O3 Ti1 V1 (R3c, rhombohedral), biaxially strained by +1% in the (10-10) plane | PBE | mean atomic volume: 10.4 Å^3/atom
gray antimony (Sb), starting from the R-3m structure | PBE+D3(BJ) | mean atomic volume: 29.8 Å^3/atom [measured: volume 30.20 Å³/atom (diffraction)]
ordered Mg$_{0.125}$Zn$_{0.875}$O (Pm, monoclinic) | PBE | mean atomic volume: 12.5 Å^3/atom
ordered Cd$_{0.8}$Zn$_{0.2}$Te (Imm2, orthorhombic), biaxially strained by -3% in the (001) plane | Stillinger-Weber (force field) | mean atomic volume: 31.8 Å^3/atom
Al3B3N5As (P3m1) | rev-vdW-DF2 (remark: doubtful: the cells may differ in a second way, such as a distortion that only some of them made, so their differences needn't come from the stated change) | mean atomic volume: 10.4 Å^3/atom
Nb1 O8 Ti2 W1 (Immm, orthorhombic), +3% strain applied along the [100] axis | LDA | mean atomic volume: 10.9 Å^3/atom
Al (Fm-3m), at 3 GPa | PET-OMat-S (machine-learned potential) | mean atomic volume: 15.9 Å^3/atom [measured: Al (Fm-3m) at ambient pressure: volume 16.41 Å³/atom (diffraction)]
ordered Ta$_{0.5}$Nb$_{0.5}$N (Imm2, orthorhombic) | PBE | mean atomic volume: 10.9 Å^3/atom
Co1 Fe2 Pd5 (P4/mmm, tetragonal), biaxially strained by -0.75% in the (100) plane | PBEsol | mean atomic volume: 13.3 Å^3/atom
ordered Sc$_{0.875}$In$_{0.125}$N (P2/m, monoclinic), biaxially strained by +3% in the (001) plane | PBE | mean atomic volume: 12.3 Å^3/atom
Cr1 Mn1 O4 (Cmmm, orthorhombic), +0.8% strain applied along the [001] axis | PBE | mean atomic volume: 9.6 Å^3/atom [measured: unstrained Cr1 Mn1 O4 (Cmcm): volume 12.84 Å³/atom (298 K, diffraction)]
Hf6GaPb (Pm-3) | PBE | mean atomic volume: 21.5 Å^3/atom
N7 Ti4 Zr3 (Immm, orthorhombic), biaxially strained by -2% in the (100) plane | PET-OMat-S (machine-learned potential) | mean atomic volume: 10.5 Å^3/atom
Pb4SSeTe2 (C2/m) | PBE | mean atomic volume: 31.7 Å^3/atom
Al3 As2 Ga1 Sb2 (P3m1, trigonal) | r2SCAN | mean atomic volume: 26.1 Å^3/atom
W6Mo (Fmmm) | PBE | mean atomic volume: 16.2 Å^3/atom
Al8 C3 Si3 (C2/m, monoclinic) | PBEsol | mean atomic volume: 15.5 Å^3/atom
ordered NbS$_{0.5}$Se$_{1.5}$ (P-6m2, hexagonal), biaxially strained by +1.5% in the (0001) plane | PBE+D3(BJ) | mean atomic volume: 21.1 Å^3/atom
ordered SnSe$_{0.5}$Te$_{0.5}$ (P4/mmm, tetragonal), biaxially strained by +1.5% in the (100) plane | MACE-MPA-0 (machine-learned potential) | mean atomic volume: 30.8 Å^3/atom
In1 Zn1 (Pm-3m, cubic) | r2SCAN | mean atomic volume: 20.6 Å^3/atom
neodymium copper oxide (Nd$_2$CuO$_4$) (I4/mmm, tetragonal) | PET-OMat-S (machine-learned potential) | mean atomic volume: 13.9 Å^3/atom [measured: volume 13.57 Å³/atom (293 K, diffraction)]
InGa3Se2S2 (P3m1), at 1 GPa | PET-OMAD-S+D3(BJ) (machine-learned potential) | mean atomic volume: 22.1 Å^3/atom
InGaAsSb (P3m1), +1% biaxial strain in the (0001) plane | PBE | mean atomic volume: 30.5 Å^3/atom
β-trisilicon tetranitride (P6$_3$/m, hexagonal), +2.4% strain applied along the [0001] axis | PBE | mean atomic volume: 10.8 Å^3/atom [measured: unstrained Si3N4 (P63/m): volume 10.39 Å³/atom (200 K, diffraction)]
Sn3Ge3Si4 (Imm2), +0.75% uniaxial strain along [010] | LDA | mean atomic volume: 23.9 Å^3/atom
Bi5 Sb3 (R3m, rhombohedral), under 3 GPa | r2SCAN | mean atomic volume: 32.3 Å^3/atom
Cd1 Mg1 O4 Zn2 (Pm, monoclinic), biaxially strained by +1.6% in the (001) plane | PBE | mean atomic volume: 13.6 Å^3/atom
elemental bismuth-II | r2SCAN | mean atomic volume: 33.7 Å^3/atom [measured: Bi (R-3m): volume 35.38 Å³/atom (diffraction)]
A15 Mo$_3$Ga | PBEsol | mean atomic volume: 14.8 Å^3/atom [measured: volume 15.06 Å³/atom (40 K, diffraction)]
Au4 In7 Sb1 (Amm2, orthorhombic), under 2 GPa | LAK | mean atomic volume: 25.1 Å^3/atom
Nb2NiCo3 (P63/mmc) | PET-OMat-S (machine-learned potential) | mean atomic volume: 12.8 Å^3/atom
Co2 Eu1 Ni1 Sn2 (P-62m, hexagonal) | PBE+U | mean atomic volume: 18.2 Å^3/atom